{"formula": "ErPdSb", "sg": "F4̄3m", "xc": "r2SCANh", "isotropic shear modulus [GPa]": 51.9, "isotropic Young's modulus [GPa]": 133, "isotropic Poisson's ratio": 0.283, "elastic constant C11 [GPa]": 163, "elastic constant C12 [GPa]": 72.1, "elastic constant C13 [GPa]": 72.1, "experimental value": "Young's modulus 123 GPa (half-Heusler, polycrystal, spark plasma sintered, PEM)"}
{"formula": "bromargyrite (silver(I) bromide)", "xc": "r2SCANh", "calculated least direct gap [eV]": 3.85, "experimental value": "AgBr (phase not stated): smallest direct gap 4.44 eV (4.2 K, exciton peak plus binding energy, optical absorption)"}
{"formula": "CaBi₂", "sg": "Cmcm", "xc": "PBE0", "formation energy [eV per atom]": -0.6}
{"formula": "trippkeite copper(II) metaarsenite", "xc": "r2SCAN+D4", "magnetic moment [μB per atom]": 0.1, "experimental value": "saturation moment per atom 0.15 μB (tetragonal trippkeite (schafarzikite type), 1.85 K, SQUID magnetization)"}
{"formula": "Fe₂Ge₃", "sg": "P4̄c2", "xc": "RPBE", "volume [Å³ per atom]": 14}
{"formula": "CsSbSe2", "sg": "P21/c", "case": "on the r2SCAN+rVV10 structure", "xc": "DD-RSH-CAM with spin-orbit coupling", "calculated least direct gap [eV]": 2.58}
{"formula": "chalcopyrite cadmium tin diarsenide", "xc": "AM05", "isotropic shear modulus [GPa]": 24.9, "isotropic Young's modulus [GPa]": 64.5, "isotropic Poisson's ratio": 0.294, "elastic constant C11 [GPa]": 74.1, "elastic constant C12 [GPa]": 41.2, "elastic constant C13 [GPa]": 41.5, "experimental value": "Young's modulus 75 GPa"}
{"formula": "wolframite-type MgWO4", "sg": "P2/c", "case": "on the r2SCAN structure", "xc": "G0W0 from PBE", "calculated band gap [eV]": 5.2, "experimental value": "band gap 4.95 eV (77 K, excitation threshold of thermally stimulated luminescence)"}
{"formula": "Ba₂V₂Te₂O₁₁", "sg": "P2₁/m", "xc": "r2SCANh", "calculated band gap [eV]": 4.4}
{"formula": "CaC2-type gadolinium dicarbide", "xc": "BEEF-vdW", "formation energy [eV per atom]": -0.2, "experimental value": "formation enthalpy -25 kcal/mol (298 K)"}
{"formula": "niobium tin carbide MAX phase", "xc": "r2SCANh", "volume [Å³ per atom]": 16}
{"formula": "chalcopyrite cadmium germanium diarsenide", "case": "r2SCAN+rVV10 optimized structure", "xc": "r2SCAN+rVV10 with independent particles and G0W0's gap", "remark": "at long wavelengths", "refractive index": 3.70, "birefringence": 0.128, "experimental value": "refractive index 3.58 (chalcopyrite), size of the birefringence 0.09 (chalcopyrite, approximate, ne - no positive)"}
{"formula": "AuIn₂", "sg": "Fm3̄m", "xc": "LDA", "isotropic shear modulus [GPa]": 22.6, "isotropic Young's modulus [GPa]": 61.8, "isotropic Poisson's ratio": 0.366, "elastic constant C11 [GPa]": 102, "elastic constant C12 [GPa]": 64.3, "elastic constant C13 [GPa]": 64.3}
{"formula": "Tl₂SnS₃", "sg": "C2/m", "xc": "MS2", "calculated least direct gap [eV]": 1.08, "experimental value": "band gap 1.44 eV (monoclinic)"}
{"formula": "inverse spinel cobalt gallate", "sg": "Imma", "xc": "HSEsol", "calculated least direct gap [eV]": 2.59}
{"formula": "Ti2AlN", "sg": "P63/mmc", "xc": "vdW-DF3-opt2", "longitudinal speed of sound [km/s]": 8.61, "transverse speed of sound [km/s]": 5.27, "Debye temperature [K]": 736, "experimental value": "longitudinal speed of sound 8.7 km/s (polycrystal, ultrasonic pulse echo), transverse speed of sound 5.1 km/s (polycrystal, ultrasonic pulse echo), Debye temperature 600 K (211 MAX phase, diffraction)"}
{"formula": "B6O", "sg": "R-3m", "xc": "rev-vdW-DF2", "bulk modulus [GPa]": 229, "experimental value": "bulk modulus 243 GPa (polycrystal, 99% dense, pulse-echo ultrasound)"}
{"formula": "CrAs", "sg": "Pnma", "xc": "SCAN", "volume [Å³ per atom]": 16, "experimental value": "volume 15.57 Å³/atom (diffraction)"}
{"formula": "trigonal elemental selenium", "sg": "P3₂21", "xc": "RPBE", "remark": "it relaxed far from the starting structure", "lattice constant a [Å]": 6.129, "lattice constant c [Å]": 5.004, "experimental value": "a = 4.35, c = 4.95 Å (286 K)"}
{"formula": "NbSe3", "sg": "P21/m", "xc": "revTPSS", "formation energy [eV per atom]": -0.7}
{"formula": "ceria (cerium(IV) oxide)", "xc": "RPBE", "remark": "of the electrons alone, at long wavelengths", "refractive index": 2.82, "birefringence": 0.000, "experimental value": "refractive index 2.2 (fluorite, infrared)"}
{"formula": "Nd₁₀OSe₁₄", "sg": "I4₁/acd", "xc": "revPBE+D3", "lattice constant a [Å]": 15.509, "lattice constant c [Å]": 20.517, "experimental value": "a = 15.598, c = 20.629 Å (293 K, diffraction)"}
{"formula": "L12 FeNi₃", "sg": "Pm3̄m", "xc": "PBE+D3", "elastic constant C33 [GPa]": 302, "elastic constant C44 [GPa]": 147, "elastic constant C66 [GPa]": 147, "experimental value": "C44 123 GPa (rectangular parallelepiped resonance)"}
{"formula": "SrFe₂As₂ (strontium iron arsenide)", "sg": "I4/mmm", "xc": "BLYP", "lattice constant a [Å]": 4.027, "lattice constant c [Å]": 12.547, "experimental value": "a = 3.926, c = 12.375 Å (tetragonal ThCr2Si2 type, powder X-ray diffraction)"}